Calculated properties

r2SCAN meta-GGA predicts that Cr2LiF7 (No. 15) has a net spin moment of 0.60 μB/atom.

WC predicts that Heusler MnCo2Si (No. 225) has a net spin moment of 1.25 μB/atom. Experiment gives MnCo2Si (Fm-3m) a saturation moment per atom of 1.25 μB (Heusler L2_1, low temperature magnetometry).

HSE06 hybrid DFT predicts that MnPS3 (No. 12) (+2.4% biaxial strain in the (001) plane, other dimensions held) has a net spin moment of 0.00 μB/atom.

DFT (PBEsol) predicts that Fe2CoNi2 (R-3m) has a net spin moment of 1.54 μB/atom.

SCAN gives SnVS4 (No. 65) a net spin moment of 0.18 μB/atom.

DFT (PBE) predicts that Fe6ZrSi6 (No. 65) (remark: doubtful) has a net spin moment of 0.00 μB/atom.

optB88-vdW gives SnCoFeMn (No. 216) (on the lattice of MnFeCoGa) a net spin moment of 1.01 μB/atom. As measured, unstrained SnCoFeMn (alloy, F-43m) has a saturation moment per atom of 1.01 μB (SQUID magnetometry).

DFT (PBE) predicts that MnIr (No. 123) (+3% uniaxial strain along [110]) (remark: doubtful) has a net spin moment of 0.59 μB/atom.

vdW-DF-C09 predicts that NiPt (R-3m) has a net spin moment of 0.51 μB/atom. In the lab, NiPt (disordered, Fm-3m) shows a saturation moment per atom of 0.25 μB (disordered, vibrating sample magnetometer).

DFT-LDA gives PdCo3 (No. 166) a net spin moment of 1.31 μB/atom.

r2SCAN meta-GGA gives Co2FeMn (No. 99) (+1% uniaxial strain along [100]) a net spin moment of 2.29 μB/atom.

DFT (PBEsol) gives Cu3Co7 (No. 38) (-2% uniaxial strain along [010]) a net spin moment of 1.10 μB/atom.